Eu2NiWO6 (I4/m)
functional: r²SCAN
atomic volume: 12 Å³/atom

CsCl-type CsF (Pm-3m, #221)
functional: r²SCAN
atomic volume: 24 Å³/atom
experiment: CsF (Fm-3m): volume 27.11 Å³/atom (diffraction)

Li2SrSi2 (I4/mmm, #139)
functional: r²SCAN
atomic volume: 21 Å³/atom

KTe (P6_3/mmc, #194)
functional: PBE
atomic volume: 43 Å³/atom
experiment: volume 42.70 Å³/atom (diffraction)

orthorhombic CaHfO3 (Pnma)
functional: HSE06
atomic volume: 13 Å³/atom

Mn4N3 (P4/mmm)
functional: r²SCAN
atomic volume: 10 Å³/atom

Mn7Be4Si10 (I4/mmm, #139)
functional: PBEsol
atomic volume: 10 Å³/atom

TaW7H (Pmm2)
functional: r²SCAN
atomic volume: 15 Å³/atom

Ca4CoO5 (R-3m)
functional: r2SCAN+U
atomic volume: 13 Å³/atom

V2BP (P6_3/mmc, #194)
functional: r²SCAN
atomic volume: 11 Å³/atom

Si2H5O(OH) (P1, #1)
functional: r2SCAN+D4
atomic volume: 12 Å³/atom

Pu2PTe (R-3m)
functional: PBE
atomic volume: 27 Å³/atom

VOsB4 (Pmma, #51)
functional: PBE
atomic volume: 9 Å³/atom

HfBr2F (C2/m)
functional: r2SCAN+rVV10
atomic volume: 25 Å³/atom

KCuCoSe2 (Cccm)
functional: r2SCAN+rVV10
atomic volume: 21 Å³/atom

Pd9In (C2, #5)
functional: PBE
atomic volume: 16 Å³/atom

Mn2B (Pnma, #62)
functional: r²SCAN
atomic volume: 10 Å³/atom
experiment: Mn2B (I4/mcm): volume 9.29 Å³/atom (diffraction)

KHP2O6 (C2)
functional: r²SCAN
atomic volume: 14 Å³/atom

GdLuGe (Pnma, #62)
functional: r²SCAN
atomic volume: 25 Å³/atom

KAg2SI (Fmm2, #42)
functional: r2SCAN+rVV10
atomic volume: 27 Å³/atom

MnGeP2 chalcopyrite
functional: PBE
atomic volume: 20 Å³/atom

ThCo5 (P6/mmm, #191)
functional: PBE
atomic volume: 14 Å³/atom
experiment: volume 14.43 Å³/atom (diffraction)

TaW2BP2 (Amm2)
functional: PBE
atomic volume: 14 Å³/atom

NaNbO2 (P-6m2, #187)
functional: r²SCAN
atomic volume: 11 Å³/atom
experiment: NaNbO2 (P63/mmc): volume 11.01 Å³/atom (diffraction)